Calculated properties

SevenNet-0 (machine-learned potential) gives a 2D slab of WTaTe$_{4}$ a formation enthalpy of -0.3 eV per atom.
DFT-PBE predicts that HfFe$_{6}$Si$_{6}$ in P6/mmm (remark: not the ground state) has a formation enthalpy of -0.5 eV per atom.
LAK gives In$_{5}$AlAs$_{4}$P$_{2}$ in Pmm2 (remark: doubtful: it includes the strain energy of another functional's geometry) a formation enthalpy of -0.5 eV per atom.
LAK gives Ti$_{6}$BSn$_{2}$ in P$\bar{6}$2m (remark: doubtful: it includes the strain energy of another functional's geometry) a formation enthalpy of -0.4 eV per atom.
LAK gives Ge3S2Se in P-3m1 (remark: doubtful: it includes the strain energy of another functional's geometry) a formation enthalpy of 0.0 eV per atom.
PET-OMat-S+D3(BJ) (machine-learned potential) gives willemite-II silicon nitride a formation enthalpy of -1.2 eV per atom. In experiments on Si3N4 (P63), the formation enthalpy is -828 kJ/mol (powder, 298.15 K, fluorine combustion calorimetry).
PET-OMat-S (machine-learned potential) predicts that Y$_{2}$ScAlN$_{4}$ in R3m has a formation enthalpy of -1.5 eV per atom.
DFT-PBEsol gives CuSc in Cmcm a formation enthalpy of -0.2 eV per atom.
PBE+U predicts that Rb2NaGdCl6 in Fm-3m has a formation enthalpy of -2.5 eV per atom.
DFT (r2SCAN) gives V$_{2}$CO in R$\bar{3}$m (remark: doubtful: it includes the strain energy of another functional's geometry) a formation enthalpy of -1.4 eV per atom.
DFT-PBE gives matlockite-type BaFCl a formation enthalpy of -3.3 eV per atom.
WC gives AlWCP in P3m1 (remark: doubtful: it includes the strain energy of another functional's geometry) a formation enthalpy of 0.2 eV per atom.